Computed values

Hf4ZrS9Se (space group P3m1), neutral Hf vacancy (site 2 of 4), 60-atom cell / HSE06+D3(BJ) (remark: doubtful: the cell, or its vacuum, may be too small for this result) / computed widest gap near the Fermi level 1.459 eV / computed gap between filled and empty levels 1.459 eV
lead tin bromide (Pb<sub>2</sub>SnBr<sub>6</sub>) (space group No. 166) / HSE06 / computed widest gap near the Fermi level 2.863 eV / computed gap between filled and empty levels 2.863 eV
YAlGe<sub>2</sub>O<sub>7</sub> (space group No. 5) / evGW0@r²SCAN / computed widest gap near the Fermi level 6.486 eV / computed gap between filled and empty levels 6.486 eV
MgCu<sub>2</sub>SiS<sub>4</sub> (space group No. 31) / HSE06 / computed widest gap near the Fermi level 3.121 eV / computed gap between filled and empty levels 3.121 eV; vs measured: band gap = 3.2 eV (powder, UV/Vis/NIR diffuse reflectance)